Computed values

Crystal, Space group, System, Functional, Remark, Result, observed
YAg4In, F-43m, -1.5% biaxial strain in the (001) plane, GGA-PBE, -, theoretical band gap 0.00 eV, -
trigonal LiO₂Sb, "P3m1, no. 156", under 2 GPa, PBE+D3(BJ), -, volume 14.3 Å³ per atom, -
cubic ordered GeZr₀.₅Ti₀.₅O₃, "Fm3̄m, no. 225", -, GGA-PBE, -, formation energy -1.99 eV per atom, -
orthorhombic ordered Sn₀.₅Ge₀.₁₂₅Si₀.₃₇₅, "Pmm2, no. 25", -1.2% biaxial strain parallel to (010), r²SCAN, -, volume 27.0 Å³ per atom, -
rhombohedral InO₆Sc₂Y, "R3, no. 146", +1% biaxial strain parallel to (0001), r²SCAN, -, strain normal to the (0001) plane -0.974 %, -
trigonal ordered In₀.₅Ga₀.₅Te, "P3̄m1, no. 164", -, PET-OMAD-S+D3(BJ) (machine-learned potential), -, volume 30.3 Å³ per atom, -
atokite (Pd₃Sn), -, -, GGA-PBE, -, volume 16.8 Å³ per atom, volume 15.71 Å³/atom (diffraction)
trigonal ordered Ga₀.₅Al₁.₅BN₃, "P3m1, no. 156", -, HSE06@PBE, -, theoretical band gap 4.89 eV, -
rhombohedral AsBrGa₂, "R3m, no. 160", -, LDA, without LO-TO splitting, highest zone-center phonon 284 cm⁻¹, -
V2HfSi, Fm-3m, +2% uniaxial strain along [001], MACE-MPA-0 (machine-learned potential), -, "energy relative to the unstrained cell 0.739 meV/atom; uniaxial stress, positive in tension 0.743 GPa", -
TaWO4, P-421m, "+3% uniaxial strain along [100], other dimensions held", r²SCAN, -, "density of states within about 0.4 eV of the Fermi level 0.350 states/eV per atom; energy relative to the unstrained cell 12.15 meV/atom; uniaxial stress, positive in tension 11.55 GPa", -
CuPb3O4, Fmm2, on the lattice of CuSn3O4, rev-vdW-DF2, -, mean distance to the nearest neighbour 2.062 Å; mean distance from the Pb site to its 4 nearest neighbours 2.307 Å, -
orthorhombic Al₆Nb₄Si₃Zn₃, "Pmm2, no. 25", +2% biaxial strain parallel to (010), GGA-PBE, -, theoretical band gap 0.00 eV, -
tetragonal Fe₂NiPt₂, "I4mm, no. 107", -, GGA-PBE, -, density of states within about 0.2 eV of the Fermi level 0.864 states/eV per atom; spin polarisation near the Fermi level -38.35 %; largest spin moment on one atom 2.804 μB, -
trigonal B₂In₂N₃P, "P3m1, no. 156", constrained to the Ga₂B₂N₃P lattice, r2SCAN+rVV10, -, theoretical band gap 0.00 eV, -
β-Si3N4, P63/m, started as P63, GGA-PBEsol, -, energy relative to the I-43d structure -84.06 meV/atom, -